Compound & Symmetry & Case & Method & Remark & Result & experiment \\
\hline
L12-ordered Fe3Pd & - & - & r²SCAN+rVV10 & doubtful & mean Fermi velocity 3.062 10⁵ m/s & - \\
ordered W0.25Mo0.75N & #164 & - & GGA-PBE & doubtful: it includes the strain energy of another functional's geometry & energy relative to the P-6m2 order -49.37 meV/atom & - \\
TiRu2IrO8 & #10 & - & GGA-PBE & - & theoretical band gap 0.00 eV & - \\
YCu4In & #216 & - & RPBE & - & formation energy -0.27 eV/atom & - \\
Sr2CuO3 & #71 & +0.75% [010] uniaxial strain & revTPSS & - & density of states within about 0.2 eV of the Fermi level 0.117 states/eV per atom & - \\
Al4Sb3As & Amm2 & +0.8% biaxial strain in the (001) plane & HSE06 & - & theoretical smallest direct gap 0.934 eV & - \\
Ta & #225 & - & PET-MAD-S 1.6 (machine-learned potential) & - & volume 18.6 Å³/atom & Ta (P-421m): volume = 18.34 Å³/atom (diffraction) \\
Si8Ge3C3Sn2 & #156 & +2% [0001] uniaxial strain & GGA-PBE & - & density of states within about 0.4 eV of the Fermi level 0.236 states/eV per atom; energy relative to the unstrained cell 3.818 meV/atom; uniaxial stress, positive in tension 2.936 GPa & - \\
BiSbSeTe2 & Imm2 & +0.75% uniaxial strain along [100] & GGA-PBE & - & density of states within about 0.2 eV of the Fermi level 0.645 states/eV per atom; energy relative to the unstrained cell -0.057 meV/atom; uniaxial stress, positive in tension 0.090 GPa & - \\
Pb2Zr2N3F3 & Pmmm & - & GGA-PBE & - & theoretical band gap 0.00 eV & - \\
ScLuAl2O6 & #164 & - & GGA-PBEsol & - & theoretical smallest direct gap 3.992 eV & - \\
TaW & #65 & -1.2% (001) biaxial strain & GGA-PBEsol & - & lattice constant a 3.166 Å; lattice constant b 4.508 Å; lattice constant c 4.577 Å; density 18.55 g/cm³; mean distance to the nearest neighbour 2.754 Å; shortest distance from Ta to its first shell of neighbours 2.754 Å & - \\
Ti2Cl3I3 & Pm & - & PBE+D3(BJ) & - & volume 29.5 Å³/atom & - \\
ordered GaP0.4As0.4Sb0.2 & #119 & - & LDA & without LO-TO splitting & highest zone-center phonon 357 cm-1 & - \\
ordered Ga0.5Al1.5O3 & #8 & - & GGA-PBE & - & formation energy -2.70 eV/atom & - \\
ordered PbZr0.5Ti0.5O3 & #25 & -0.5% (001) biaxial strain & MACE-MPA-0 (machine-learned potential) & doubtful: it relaxed to a cell whose proportions differ from the given one's by over 8% & volume 14.8 Å³/atom & - \\
Mg2FeVO6 & P4/mmm & - & GGA-PBEsol & - & theoretical band gap 0.00 eV & - \\
TaReS2Se2 & #187 & - & MACE-MPA-0 (machine-learned potential) & doubtful: it includes the strain energy of another functional's geometry & formation energy -0.51 eV/atom & - \\
CdMg2CoO4 & #6 & - & GGA-PBEsol & - & mean distance from the Co site to its 4 nearest neighbours 1.989 Å & - \\
Bi2ScAlO6 & #123 & - & GGA-PBEsol & - & electron effective mass 0.15 m_e & - \\
Sr6CN2Te & #123 & pressurized to 6 GPa & PET-OMAD-S (machine-learned potential) & - & volume 22.6 Å³/atom & - \\
ordered Hf0.5Ti0.5O2 & #13 & - & mBJ & - & theoretical band gap 3.98 eV & Hf0.5Ti0.5O2 (orthorhombic, Pbcn): optical gap = 3.42 eV (film, annealed, indirect allowed transition, XPS Hf:Ti 0.38:0.62, optical absorption) \\
ordered Ge1.5Si1.5N4 & #6 & - & GGA-PBE & - & lattice constant a 7.866 Å; lattice constant b 3.014 Å; lattice constant c 7.896 Å; density 4.230 g/cm³; mean distance to the nearest neighbour 1.771 Å; β of the conventional cell 119.7 ° & - \\
HfWN2 & #174 & +2.25% (0001) biaxial strain & PW91 & - & density of states within about 0.4 eV of the Fermi level 0.165 states/eV per atom & - \\